DFT results

Crystal; Space group; Theory; Remark; Result; observed
Mn2CoMg; F-43m, no. 216; MACE-MPA-0 (machine-learned potential); not the ground state; average volume per atom 13.2 Å^3/atom; -
cubic LaFeO3; Pm-3m; DFT (r2SCAN); -; "electronic DOS in a window of about ±0.2 eV centered on the Fermi energy 0.299 states/eV per atom; electron spin polarization in an energy window around E_F -34.38 %; maximum local spin moment 3.720 μB"; LaFeO3 (orthorhombic perovskite, Pnma): ordered moment 4.6 μB (for Fe)
CaSr3Pd; I4mm, no. 107; AM05; -; E_f -0.23 eV/atom; -
SnGe11; C222; PET-OMat-S (machine-learned potential); -; bulk modulus 53 GPa; -
La3Cu2Ga4; C2/m, no. 12; PET-MAD-S 1.6 (machine-learned potential); -; E_f -0.61 eV/atom; -
SrRuO3; Pnma; MACE-MPA-0 (machine-learned potential); -; average volume per atom 12.5 Å^3/atom; volume 12.08 Å³/atom (diffraction)
SnPb5S2Se4; C2/m, no. 12; ωB97X; -; theoretical VBM–CBM gap 4.46 eV; -
Ti3Co3Cu4; P3m1, no. 156; EAM (force field); doubtful: it relaxed to a cell whose proportions differ from the given one's by over 8%; "elastic stiffness c44 36.07 GPa; Poisson's ratio from the Hill-averaged bulk and shear moduli 0.350; longitudinal acoustic velocity (polycrystalline average) 4.585 km s⁻¹; polycrystalline shear wave velocity 2.202 km s⁻¹; θ_D from the mean sound velocity 308.9 K"; -
InNbBr5; Imma, no. 74; PET-MAD-S 1.6 (machine-learned potential); without LO-TO splitting; maximum zone-center phonon frequency (no LO-TO splitting) 236 1/cm; -
PtCoO2; R-3m; DFT (r2SCAN); -; E_f -1.10 eV/atom; -
manganese fluorotitanate; Fm-3m, no. 225; RS-DDH; -; maximum local spin moment 4.655 μB; -
YScAl2N4; I-4m2, no. 119; DFT (r2SCAN); -; average volume per atom 11.0 Å^3/atom; -